Computed values

Crystal  Space group  Case  Functional  Remark  ω_max(Γ) [cm^-1]  measured
hexagonal FeGe  P6/mmm  -1.5% biaxial strain in the (10-10) plane  PBEsol  without LO-TO splitting  355  unstrained FeGe (cubic B20, P213): highest zone-centre phonon = 290 cm⁻¹ (single crystal, far-infrared reflectivity)
hexagonal Ti2ZnN  P63/mmc  ε_[1-100] = -2.4%, uniaxial  r²SCAN  without LO-TO splitting  642  -
tetragonal LaPdGa2Al4  P4/mmm  -  HSE06  without LO-TO splitting  339  -
tetragonal Ta2TiMo3  P4/mmm  -  PET-OMat-S (machine-learned potential)  without LO-TO splitting  255  -
hexagonal CaO  P63/mmc  -  PET-OMAD-S (machine-learned potential)  without LO-TO splitting  521  CaO (Fm-3m): highest zone-centre phonon = 295 cm⁻¹ (infrared dielectric response)
orthorhombic Hf2ZrGa3Al6  Fmmm  -  PBEsol  without LO-TO splitting  339  -
rhombohedral La2CoNiO6  R-3  -  PBEsol  doubtful; without LO-TO splitting  564  -
tetragonal Co2NiAl  P4/mmm  ε_[110] = -3%, uniaxial  HSE03  without LO-TO splitting  363  -
tetragonal MnGaSi  I4/mmm  +2% (001) biaxial strain  PBEsol  without LO-TO splitting  454  -
WAl2Cu  P4/mmm  -  EAM (force field)  doubtful: it relaxed to a cell whose proportions differ from the given one's by over 8%; without LO-TO splitting  272  -
trigonal NaCu3SSe  P3m1  -  r²SCAN  without LO-TO splitting  410  -
orthorhombic ordered Cd0.5Mg0.5S  Pmn21  ε_[001] = -2.4%, uniaxial  PBEsol  without LO-TO splitting  348  -